DFT results

Compound & Symmetry & Case & Functional & Result \\
\hline
tetragonal MgF2(210) surface & - & - & r2SCAN meta-GGA & surface energy 0.93 J/m² \\
In1 Y2 & P63/mmc, No. 194 & - & r2SCAN meta-GGA & bulk modulus 57 GPa \\
LiZnPS4 & P-42c & - & r2SCAN+rVV10 & energy above competing phases 9 meV/atom \\
Cs2Zn3SiP4 & C222 & - & r2SCAN meta-GGA & net magnetic moment 0.00 μB per atom \\
B2 C13 N2 & Pc, No. 7 & - & r2SCAN+rVV10 & calculated excess of a free layer's least direct gap over its band gap 0.00 eV; depth of a free layer's highest filled level below the vacuum's 4.21 eV; step in the vacuum level across a free layer 0.00 eV; calculated excess of a free layer's band gap over the crystal's 0.03 eV; net moment of a free layer 0 μB per nm² \\
CaCO3·6H2O & C2/c, No. 15 & - & diffusion Monte Carlo on cohesion (with LDA's fixed nodes, against r2SCAN+rVV10) & correction by diffusion Monte Carlo to the cohesive energy -0.08 eV per atom \\
TlLaO2 & R-3m & start: r²SCAN & G0W0 from r2SCAN & least direct gap by G0W0 from r2SCAN 2.82 eV; excess of the least direct gap over the band gap by G0W0 from r2SCAN 0.11 eV \\
Li3RhO3 & P-31c & - & HSE06 hybrid DFT & calculated band gap 3.24 eV \\
Pb2 Sm1 Tl1 & P4/mmm, No. 123 & - & the Hubbard-I limit (on PBEsol, with multiplets scaled to measurement) & height of the empty 4f level above the Fermi level 0.40 eV; valence of the lanthanide in the Hubbard-I limit 3 \\
Gd1 Pd2 Si1 & Pnma, No. 62 & - & DFT (PBE) & volume 18.1 Å³ per atom \\
Ga2 Li3 Ni4 Pt1 & R-3m, No. 166 & - & r2SCAN meta-GGA & volume 11.5 Å³ per atom \\
Cs1 S3 Sc1 Zn1 & Cmcm, No. 63 & - & r2SCAN+rVV10 & formation energy -1.70 eV per atom \\
Co4 Ge1 Si3 & R3, No. 146 & - & DFT (PBE) & density 7.24 g/cm³; energy above competing phases 24 meV/atom; cohesive energy 5.17 eV/atom; states at Fermi level 0.20 per eV per atom \\
As4 Ba2 Ru1 Zn3 & C2/m, No. 12 & - & r2SCAN meta-GGA & density 6.40 g/cm³; energy above competing phases 145 meV/atom; cohesive energy 3.31 eV/atom; states at Fermi level 0.30 per eV per atom \\
H30Si14C6O25 & P1 & - & r2SCAN+rVV10 & formation energy -1.60 eV per atom \\
S2 Se1 Y2 & Pnma, No. 62 & - & r2SCAN meta-GGA & volume 22.5 Å³ per atom \\